Calculations on Pt4RhBa2Sb3 [P-4m2] with r2SCAN yield an electrons per atom (filled shells, Sb 5s) of 1.7, a band centre from the Fermi level (filled shells, Sb 5s) of -9.95 eV, an electrons per atom (filled shells, Sb 5p) of 3.6 and a band centre from the Fermi level (filled shells, Sb 5p) of -3.77 eV. Calculations on Rb4KNp3O12 [Im-3m] with r2SCAN yield an energy of formation of -2.70 eV per atom. Calculations on K2Fe2NpO6 [Cm] with r2SCAN+U yield a hole mass (along b) of 22 m_e. With r2SCAN, we obtain for Zn4Cu3Pd2 [C2/m] an interband ε2 (3 eV) of 6.7 and an interband ε2 (5 eV) of 6.1. With r2SCAN, we obtain for InHfY2N [P4/mmm] a sizes of spin moments (with spin-orbit coupling, Hf) of 0.16 μB and a net spin moment (with spin-orbit coupling) of 0.75 μB per formula unit. Calculations on C2H20CuLi2N6O22P6 [P-1] with r2SCAN+rVV10 yield a gap slope with pressure of -54.8 meV/GPa, a theoretical gap slope with log volume of 1.58 eV, a theoretical least direct gap slope with log volume of 1.58 eV and a hydrostatic bulk modulus of 28.9 GPa. Calculations on C7H4FeN3O2S2 [P-1] with r2SCAN+rVV10 yield an elastic constant (C11) of 16.1 GPa, an elastic constant (C12) of 4.1 GPa, an elastic constant (C13) of 10.1 GPa, an elastic constant (C22) of 36.0 GPa, an elastic constant (C23) of 6.7 GPa and an elastic constant (C33) of 25.6 GPa. With r2SCAN shifted to the HSE06 gap, we obtain for Cs2LiLaB2O6 [Pbcm] a refractive index at long wavelengths of 1.71, an electronic permittivity of 2.93, a refractive index at 589 nm of 1.73, a birefringence at long wavelengths of 0.013, a birefringence at 589 nm of 0.013 and a Abbe number of 55. Calculations on SnMg3Cl8 [R-3m] with r2SCAN+rVV10 yield a mean electron mass of 0.85 electron masses. With r2SCAN, we obtain for GaPtPdLa [P-3m1] a theoretical band gap with spin-orbit coupling of 0.00 eV. Calculations on ScNb2C2 [C2/c] with r2SCAN yield an energy of formation of -0.64 eV per atom. With r2SCAN, we obtain for PdZnSrF6 [P312] an elastic constant (C11) of 106 GPa, an elastic constant (C12) of 68.1 GPa, an elastic constant (C13) of 59.7 GPa, an elastic constant (C33) of 73.6 GPa, an elastic constant (C44) of 34.8 GPa and an elastic constant (C15) of -7.8 GPa. Calculations on MnTl2Br3Cl [Immm] with r2SCAN+U+rVV10 yield a sizes of spin moments (with spin-orbit coupling, Mn) of 4.40 μB. With r2SCAN, we obtain for ZnEu2BaO5 [Pnma] a volume of 14.5 Å³ per atom. As measured, it has a volume of 14.48 Å³/atom (diffraction). Calculations on luzonite-type In0.25Ga0.75N with r2SCAN yield a distance to the next valence band of 0.00 eV. Calculations on SnBiCsCl6 [P312] with r2SCAN+rVV10 shifted to the HSE06 gap yield an onset of direct absorption at 1 per μm of 3.97 eV, a theoretical onset above band gap of 0.23 eV, an onset of direct absorption at 10 per μm of 4.97 eV, a direct absorption at 589 nm of 0.00 per μm and an efficiency of an ideal solar cell 0.5 μm thick by direct absorption of 0.1 %. Calculations on Ir5AuS8 [F-43m] with r2SCAN yield a reflectance (450 nm) of 39 %, a reflectance (550 nm) of 37 %, a reflectance (633 nm) of 39 % and a reflectance (650 nm) of 38 %. Calculations on Na2CsSbS4 [I-42m] with r2SCAN+rVV10 yield a mean electron mass of 1.10 electron masses. With r2SCAN+rVV10, we obtain for Na4GaBr5 [C2/m] an energy of formation of -1.52 eV per atom. With r2SCAN, we obtain for TaHf3N2 [Cmcm] a states at the Fermi level of 0.34 per eV per atom. With r2SCAN, we obtain for Mo2Y2Ge2C [C2/m] an interband ε2 (0.5 eV) of 35, an interband ε2 (0.75 eV) of 31, an interband ε2 (1 eV) of 24, an interband ε2 (1.25 eV) of 21, an interband ε2 (1.5 eV) of 21 and an interband ε2 (2 eV) of 19. With HSE06, we obtain for C5H5AlBr3N [P2_1/c] a theoretical least direct gap of 4.72 eV and a theoretical band gap with spin-orbit coupling of 4.66 eV. With r2SCAN, we obtain for Rh6Fe5Cr [Immm] a field gradient Vzz (Cr) of -0.89 ×10²¹ V/m², a field gradient's asymmetry (Cr) of 0.52, a quadrupole coupling size (Cr) of 3.23 MHz and a highest NQR line (Cr) of 1.68 MHz. With r2SCAN, we obtain for Nb7Li3O19 [P6_3/m] (remark: elastically unstable) an elastic constant (C11) of 206 GPa, an elastic constant (C12) of 277 GPa, an elastic constant (C13) of 88.7 GPa, an elastic constant (C33) of 339 GPa and an elastic constant (C44) of 70.0 GPa. With r2SCAN+U shifted to the HSE06 gap, we obtain for BaInMoF6 [P-3] an onset of direct absorption at 1 per μm of 2.94 eV, a theoretical onset above band gap of 0.18 eV, an onset of direct absorption at 10 per μm of 3.07 eV, a direct absorption at 589 nm of 0.00 per μm and an efficiency of an ideal solar cell 0.5 μm thick by direct absorption of 4.9 %. With r2SCAN+U shifted to the HSE06 gap, we obtain for AlNiFrF6 [Imma] a refractive index at 589 nm (along a) of 1.51, a refractive index at 589 nm (along b) of 1.52 and a refractive index at 589 nm (along c) of 1.51. Calculations on PuSrCl4 [C2/c] with r2SCAN+rVV10 yield a hole mass (along c) of 18 m_e. With r2SCAN, we obtain for AlRu3Sc3Ge2 [P-62m] a reflectance (450 nm) of 47 %, a reflectance (550 nm) of 49 %, a reflectance (633 nm) of 53 % and a reflectance (650 nm) of 54 %. Calculations on αII-vanadyl phosphate with r2SCAN+SOC yield a valence spin splitting of 0.00 meV, a valence spin splitting coefficient α of 0.00 eV Å, a conduction spin splitting of 0.00 meV and a conduction spin splitting coefficient α of 0.00 eV Å. With r2SCAN, we obtain for Ga2Ni2MgLa [P-3m1] a volume of 18.0 Å³ per atom. Calculations on K3WOS4H [Pmn2_1] with r2SCAN+rVV10 yield a field gradient Vzz (W) of -7.79 ×10²¹ V/m², a field gradient's asymmetry (W) of 0.47, a field gradient Vzz (O) of 0.45 ×10²¹ V/m², a field gradient's asymmetry (O) of 0.83, a quadrupole coupling size (O) of 0.279 MHz and a highest NQR line (O) of 0.076 MHz. With r2SCAN+rVV10, we obtain for CdCeBr6 [C2/m] an energy above hull of 49 meV/atom, a cohesive energy of 3.26 eV/atom and a density of 4.70 g/cm³.